Simulation summary

According to AM05, orthorhombic Cd3ZnTe2Se2 (space group Amm2) has a mean atomic volume of 30 Å^3/atom.
According to PBEsol, monoclinic CsSrCl3 (space group Cm) has a mean atomic volume of 35 Å^3/atom.
Experiment gives AlN (P63mc) a volume of 10.43 Å³/atom (diffraction). According to r2SCAN+D4, wurtzite AlN (space group P63mc) has a mean atomic volume of 10 Å^3/atom.
As measured, LiCuO (I4/mmm) has a volume of 11.50 Å³/atom (diffraction). According to PET-OMAD-S (machine-learned potential), tetragonal LiCuO (space group I4/mmm) has a mean atomic volume of 11 Å^3/atom.